CdCl2-type nickel(II) iodide, geometry optimized with r2SCAN
functional: HSE06
remark: on the structure from r²SCAN
electronic contribution to the dielectric constant: 5.22

HoIr in Pm-3m
functional: RPBE
unit cell dimension a: 3.437 Å
experiment: a = 3.383 Å (diffraction)

orthorhombic neodymium gallate
functional: BLYP
remark: the highest of several in any direction
LO phonon frequency at Γ: 570 cm-1

Mg3Sb2 in P-3m1
functional: PBE+D3
ΔHf: -0.37 eV per atom
experiment: formation enthalpy = -71.74 kcal/mol (α, 298 K)